- BaY2Cr2O7 [C2/m]: DFT-r2SCAN max. atomic spin moment m$_{s}$ 2.790 μB
- EuW$_{2}$Fe$_{10}$ [Immm]: PBE+U max. atomic spin moment m$_{s}$ 6.700 μB
- Ta$_{5}$Ni$_{4}$P$_{4}$ [I4/m]: DFT-PBE max. atomic spin moment m$_{s}$ 0.000 μB
- InSbNi$_{2}$O$_{6}$ [R3], -2% biaxial strain parallel to (0001): PBE+U max. atomic spin moment m$_{s}$ 1.677 μB; vs experiment: unstrained InSbNi2O6 (trigonal corundum-related Ni3TeO6 type, R3): ordered moment = 1.89 μB (for Ni, 1.7 K, neutron powder diffraction)
- NiIBr, two-dimensional crystal, biaxial in-plane strain ε = +4%: DFT-PBEsol max. atomic spin moment m$_{s}$ 1.272 μB, total energy per atom referenced to zero strain 22.76 meV/atom, mean normal membrane stress (tension positive) 2.113 N/m
- manganese telluride [P6$_{3}$/mmc]: DFT-PBEsol max. atomic spin moment m$_{s}$ 3.777 μB; vs experiment: ordered moment = 5 μB (NiAs type, for Mn)
- Mg2V3FeO8 [C2/m]: PBE+U max. atomic spin moment m$_{s}$ 4.280 μB
- LaCrTeO$_{6}$ [P$\bar{3}$1c]: DFT-r2SCAN max. atomic spin moment m$_{s}$ 2.827 μB
- barium manganite [P6$_{3}$mc], +1.5% biaxial strain parallel to (0001): DFT-PBEsol max. atomic spin moment m$_{s}$ 2.697 μB, total energy per atom referenced to zero strain 3.049 meV/atom, mean in-plane stress (negative in compression) 2.747 GPa; vs experiment: unstrained BaMnO3 (P63/mmc): ordered moment = 1.31 μB (for Mn, 1.7 K, neutron powder diffraction)
- EuCaMn$_{4}$P$_{4}$ [P2/m], -0.8% biaxial strain parallel to (001): DFT-PBE max. atomic spin moment m$_{s}$ 6.418 μB, total energy per atom referenced to zero strain 1.535 meV/atom, mean in-plane stress (negative in compression) -1.635 GPa
- TiIrBr$_{6}$ [C2/c]: PBE+D3(BJ) max. atomic spin moment m$_{s}$ 0.744 μB, energy relative to the C2 ordering -22.98 meV/atom
- KNi$_{2}$O$_{3}$ [C2/m]: DFT-r2SCAN max. atomic spin moment m$_{s}$ 1.230 μB
- manganese pyrophosphate [P2$_{1}$/c], +0.8% biaxial strain parallel to (001): DFT-HSE06 (remark: not the ground state) max. atomic spin moment m$_{s}$ 4.607 μB
- Li$_{2}$Mn$_{3}$C$_{2}$ [Pbam]: DFT-PBE max. atomic spin moment m$_{s}$ 1.640 μB
- LiLaNi$_{2}$F$_{8}$ [I422]: DFT-r2SCAN max. atomic spin moment m$_{s}$ 1.770 μB
- Ba$_{8}$EuB$_{6}$N$_{12}$ [Pm$\bar{3}$m]: PBE+U max. atomic spin moment m$_{s}$ 6.710 μB
- cubic potassium hexabromorhenate [Fm$\bar{3}$m], -2% biaxial strain parallel to (111): optB86b-vdW (remark: not the ground state) max. atomic spin moment m$_{s}$ 2.342 μB
- MgCuZnO$_{3}$ [P3m1]: HSE03 max. atomic spin moment m$_{s}$ 0.778 μB
- BaMn$_{2}$O$_{4}$ [Cmcm]: DFT-r2SCAN max. atomic spin moment m$_{s}$ 3.780 μB
- NaBiRu$_{2}$O$_{6}$ [P4mm]: revTPSS (remark: doubtful) max. atomic spin moment m$_{s}$ 0.273 μB
- chromium(II) iodide [P2$_{1}$], uniaxial strain ε = -2% along [100]: PBE+D3(BJ) max. atomic spin moment m$_{s}$ 3.378 μB, total energy per atom referenced to zero strain 2.466 meV/atom, uniaxial stress (tension positive) -1.198 GPa; vs experiment: unstrained CrI2 (Cmc21): ordered moment = 2.95 μB (for Cr, 8 K, time-of-flight neutron powder diffraction)
- Eu4Ag3InAs4 [P-6m2]: DFT (LDA) max. atomic spin moment m$_{s}$ 6.564 μB
- tetragonal molybdenum dioxide, uniaxial strain ε = +1.2% along [001]: DFT-PBE max. atomic spin moment m$_{s}$ 1.145 μB, total energy per atom referenced to zero strain 1.625 meV/atom, uniaxial stress (tension positive) 4.038 GPa
- nickel bromide, two-dimensional crystal, uniaxial strain ε$_{yy}$ = -2%, y in-plane and ⊥ shortest lattice vector: DFT-PBE max. atomic spin moment m$_{s}$ 1.396 μB, total energy per atom referenced to zero strain 2.150 meV/atom, 2D uniaxial stress σ (positive in tension) -0.901 N/m
- cerium hexaboride [Pm$\bar{3}$m]: DFT-HSE06 max. atomic spin moment m$_{s}$ 0.917 μB; vs experiment: ordered moment = 0.7 μB (CaB6 type, for Ce, 1.3 K)
- RbBaFeO$_{3}$ [Cmce]: PBE+U max. atomic spin moment m$_{s}$ 4.100 μB
- Na2NiAlF7 [Imma]: PBE+U max. atomic spin moment m$_{s}$ 1.840 μB; vs experiment: Na2NiAlF7 (phase not stated): ordered moment = 1.1 μB (for Ni, 4.2 K, neutron diffraction)
- VOCl [Pmmn], -1.6% biaxial strain in the (001) plane: r2SCAN+D3(BJ) max. atomic spin moment m$_{s}$ 1.874 μB, total energy per atom referenced to zero strain 5.643 meV/atom, mean in-plane stress (negative in compression) -3.267 GPa; vs experiment: unstrained VOCl (orthorhombic, Pmmn): ordered moment = 1.48 μB (for V, 4 K)
- Ge2WCrTe6, sheet, +4.8% biaxial strain in its plane: rSCAN max. atomic spin moment m$_{s}$ 3.131 μB
- Sc2Hf2Co4Ge7 [I4/mmm]: DFT-PBE max. atomic spin moment m$_{s}$ 0.000 μB
- HfVTi$_{2}$O$_{8}$ [Cmm2], -0.5% biaxial strain parallel to (100): DFT-PBEsol max. atomic spin moment m$_{s}$ 0.878 μB, total energy per atom referenced to zero strain 1.095 meV/atom, mean in-plane stress (negative in compression) -2.900 GPa
- La$_{2}$V$_{2}$ZnGa$_{8}$ [I4/mmm]: DFT-PBE max. atomic spin moment m$_{s}$ 1.350 μB